First-principles data

| Compound | Symmetry | System | Method | Remark | Result | experiment |
|---|---|---|---|---|---|---|
| rock-salt LiCl | Fm-3m | (110) plane strained biaxially by +2.4% | PBE+D2 | doubtful | hole effective mass (harmonic mean over directions) 1.141 m_e | - |
| 3R-NbSe2 | R3m | - | GFN1-xTB (tight binding) | - | electronic DOS in a window of about ±0.2 eV centered on the Fermi energy 1.485 states/eV per atom; average Fermi velocity 1.232 10⁵ m/s | - |
| Al6PAs5 | P3m1 | - | PBEsol | - | lowest Γ-point phonon frequency excluding acoustic modes (imaginary reported as negative) 45.82 1/cm; one-third of the trace of the high-frequency dielectric tensor 9.342; zero-frequency electronic refractive index (directional average) 3.057 | - |
| SnO2 | P3221 | - | PBE | - | atomic volume 18 A^3/atom | SnO2 (P42/mnm): volume = 11.92 Å³/atom (diffraction) |
| HgAg2SiTe4 | I-42m | - | r2SCAN | - | computed minimum direct energy gap 0.189 eV | - |
| NbSi7C8 | P3m1 | - | PBE | - | density ρ 3.643 g/cc; average nearest-neighbor distance 1.911 Å; lattice parameter a 3.124 Å; lattice parameter c 20.80 Å; average distance from the Nb site to its 4 nearest neighbors 2.078 Å | - |
| WO2 | P63/mmc | - | LDA | - | atomic volume 11 A^3/atom | WO2 (P21/c): volume = 11.09 Å³/atom (diffraction) |
| Al4P3As | P-4m2 | +2.25% (001) biaxial strain, out-of-plane dimension fixed | GFN1-xTB (tight binding) | - | strain-induced change in total energy 9.666 meV/atom; ⟨σ∥⟩ (tension positive) 2.870 GPa | - |
| Y2ScInN4 | R3m | +0.5% biaxial strain in the (11-20) plane | PBE | - | hole effective mass (harmonic mean over directions) 0.441 m_e; strain-induced change in total energy 0.669 meV/atom; ⟨σ∥⟩ (tension positive) 1.730 GPa | - |
| Si3Ge5 | Cm | - | GW (G₀W₀@PBE) | - | computed minimum direct energy gap 0.745 eV | - |
| PdNiSi2 | P21/m | +3% biaxial strain in the (001) plane | PET-OMat-S (machine-learned potential) | - | atomic volume 14 A^3/atom | - |
| Sn2Au3Co3 | P-6m2 | - | PET-OMat-S (machine-learned potential) | - | atomic volume 16 A^3/atom | - |
| Ga5P2As3 | R3m | - | SevenNet-l3i5+D3(BJ) (machine-learned potential) | - | atomic volume 22 A^3/atom | - |
| TaCr3CN3 | P3m1 | +1.6% axial strain along [0001] at fixed cross-section | PBEsol | - | lowest Γ-point phonon frequency excluding acoustic modes (imaginary reported as negative) 142.8 1/cm | - |
| AlIn2BN4 | Cm | - | PBEsol | - | atomic volume 11 A^3/atom | - |
| Rb4HgP2 | R-3m | - | PBEsol | - | heat of formation -0.3 eV per atom | - |
| MoWS2Se2 | - | 2D sheet, +1.5% in-plane biaxial strain | HSE06@PBE | - | electron affinity χ 3.8 eV | - |
| SnPd2Li | Fm-3m | - | r2SCAN | - | incompressibility 119 GPa | - |
| Mo3WS7Se | P3m1 | (0001) plane strained biaxially by -1% | PBE+D3(BJ) | - | atomic volume 17 A^3/atom | - |
| PdPt3Si4 | Pm | - | LDA | - | heat of formation -0.7 eV per atom | - |
| V3S2Se4 | - | 2D sheet | PBEsol | doubtful | work function φ 5.0 eV | - |
| AlGaPSb | R3m | - | PET-OMAD-S (machine-learned potential) | without LO-TO splitting | top zone-centre optical mode 412 1/cm | - |
| TiHf3Te8 | P2/m | (001) plane strained biaxially by +1.5% | PBE+D3(BJ) | - | lattice parameter a 6.760 Å; lattice parameter b 3.893 Å; lattice parameter c 12.87 Å; density ρ 7.867 g/cc; average nearest-neighbor distance 2.838 Å; d_min(Ti–first shell) 2.793 Å | - |
| Sr2HfTiO6 | P4/mmm | - | PBEsol | - | lattice parameter a 5.640 Å; lattice parameter c 4.019 Å; density ρ 6.463 g/cc; average nearest-neighbor distance 2.137 Å; d_min(Ti–first shell) 1.941 Å; distance from Ti to its farthest first-shell neighbor 2.009 Å | - |